Calculated properties

Pt$_{4}$Cu$_{3}$ (R3) | HSE06 hybrid DFT | computed band gap 0.00 eV
Cu$_{2}$NiSn (P4/nmm) | vdW-DF-C09 (remark: doubtful: it relaxed to a cell whose proportions differ from the given one's by over 8%) | computed band gap 0.00 eV
RuO$_{4}$ (C2/c), at 6 GPa | HSE06+D3 | computed band gap 3.48 eV
AsCl$_{5}$ (C2/m) | TASK | computed band gap 1.85 eV
monoclinic TiCaP2O8 (C2/m) | vdW-DF3-opt1 | computed band gap 2.47 eV
Zr2TiCN2 (P3m1), +2.4% shear strain between [0001] and [1-100] | HSE06 hybrid DFT | computed band gap 0.00 eV
Cr$_{3}$Mo$_{3}$Sn$_{2}$ (R-3), on the lattice of V3Mo3Sn2 | DFT (PBEsol) | computed band gap 0.00 eV
PbNiC2O6 (R-3m), at 7.5 GPa | PBEsol+DMFT | computed band gap 4.12 eV
Fe4NiGa5 (P4/mmm) | LDA (VWN) | computed band gap 0.00 eV
TaS$_{2}$ (R-3m), at 6 GPa | rev-vdW-DF2 | computed band gap 0.00 eV
TaSe2 (Fmm2), -1% biaxial strain in the (010) plane | HSEsol+SOC | computed band gap 0.00 eV; vs measured: unstrained TaSe2 (P63/mmc): band gap = 0 eV (a metal, no gap)
Nb$_{3}$MoAl$_{2}$B$_{2}$ (P3m1) | TPSS | computed band gap 0.00 eV
YbPd$_{2}$Pt (P4/mmm), +1.6% biaxial strain in the (001) plane, other dimensions held | LDA+SOC | computed band gap 0.00 eV
C$_{10}$H$_{10}$Br$_{6}$IN$_{2}$P (C2/m), at 2 GPa | DD-r²SCANH | computed band gap 2.42 eV
BiSF (P3m1) | HSE06+D3(BJ) | computed band gap 2.15 eV
Zr$_{2}$TiV$_{6}$Mn$_{3}$ (Immm), +1% uniaxial strain along [001] | r2SCAN meta-GGA | computed band gap 0.00 eV